Calculated properties

MgVF6 (P4/mmm) (P4/mmm order with 33% unlike pairs) was studied in LDA, where its net magnetic moment μ equals 0.14 μB per atom.

GdCoAl5 (P4/mmm) was studied in LDA+U, where its net magnetic moment μ equals 1.01 μB per atom.

Cu3Pt2Ni (P3m1) was studied in optB86b-vdW, where its net magnetic moment μ equals 0.05 μB per atom.

Within PBEsol, CaCu5-type YCo5 (uniaxially strained by -1% along [11-20]) is found to have a net magnetic moment μ of 1.14 μB per atom. Measurements on unstrained YCo5 (P6/mmm) find a saturation moment per atom of 1.367 μB.

Within r²SCAN, Ba2MnSe4 (I4/mmm) (remark: not the ground state) is found to have a net magnetic moment μ of 0.00 μB per atom.

RuCo5Cu2 (P-6m2) (+3.38% shear, axes [11-20] and [0001]) was studied in r²SCAN, where its net magnetic moment μ equals 1.18 μB per atom.

Li2ReCl6 (P-31m) was studied in LDA (remark: not the ground state), where its net magnetic moment μ equals 0.33 μB per atom.

Ni6CuGe (P-6m2) (+1% uniaxial strain along [1-100]) was studied in PBEsol, where its net magnetic moment μ equals 0.19 μB per atom.